First-principles data

Crystal & Space group & Case & Method & Remark & Result & experiment \\
\hline
Ag$_{2}$CdSnO$_{4}$ & P4mm, #99 & - & rVV10 & - & heat of formation -0.57 eV/atom & - \\
BaCaW$_{2}$O$_{8}$ & I$\bar{4}$, #82 & - & PBEsol & - & theoretical smallest direct gap 4.283 eV & - \\
zirconium nitride bromide (ZrNBr) & - & isolated sheet, biaxial in-plane strain ε = +1% & LDA & - & VBM depth below vacuum 6.63 eV & - \\
In8PAs7 & I-42m & +1.5% biaxial strain in the (110) plane & GFN1-xTB (tight binding) & - & E$_{strain}$ 2.886 meV/atom; half-trace of the in-plane stress tensor (compression negative) 1.142 GPa & - \\
Bi$_{2}$RuFeO$_{6}$ & R3, #146 & +1.2% strain applied along the [0001] axis & r2SCAN & - & theoretical band gap 0.00 eV & - \\
tungsten triselenide (WSe$_{3}$) & P4/nmm, #129 & - & PET-OMAD-S (machine-learned potential) & doubtful: it relaxed to a cell whose proportions differ from the given one's by over 8% & elastic modulus C$_{11}$ 68.94 GPa; elastic modulus C$_{12}$ 56.16 GPa; elastic modulus C$_{13}$ 12.11 GPa; elastic modulus C$_{33}$ 13.87 GPa; elastic modulus C$_{44}$ -1.45 GPa & - \\
γ-TiCu & P4/nmm, #129 & - & PBEsol & - & length of lattice vector a 3.079 Å; c lattice constant 5.835 Å; density ρ 6.687 g/cm3; average nearest-neighbor distance 2.567 Å & a = 3.12, c = 5.9 Å (γ, B11); TiCu (amorphous): density 6.25 g/cm³ \\
BNT (NaBiTi$_{2}$O$_{6}$) & R3, #146 & - & r2SCAN & - & lowest Γ-point phonon frequency excluding acoustic modes (imaginary reported as negative) 93.00 1/cm; average high-frequency dielectric constant 5.918; n$_{avg}$ (long-wavelength limit, mean over directions) 2.433; birefringence (n$_{e}$ − n$_{o}$) -0.217 & NaBiTi2O6 (alloy, R3c): refractive index 2.321 (film, transmission fringes) \\
TiWO$_{5}$ & I4mm, #107 & - & PET-MAD-S 1.6 (machine-learned potential) & without LO-TO splitting & highest Γ-point phonon frequency 1023 1/cm & - \\
Fe$_{2}$PtPdNi$_{8}$ & Pm, #6 & - & EAM (force field) & - & average volume per atom 11.5 A^3/atom & - \\
In$_{7}$AlP$_{7}$As & Pm, #6 & - & HSE06@PBE & - & theoretical smallest direct gap 1.327 eV & - \\
Mn2AuZn & P4/mmm & - & PBEsol & - & length of lattice vector a 3.188 Å; c lattice constant 5.675 Å; density ρ 10.72 g/cm3; average nearest-neighbor distance 2.653 Å; shortest bond length from Zn to its first coordination sphere 2.642 Å; first-shell Zn bond distance (max.) 3.188 Å & - \\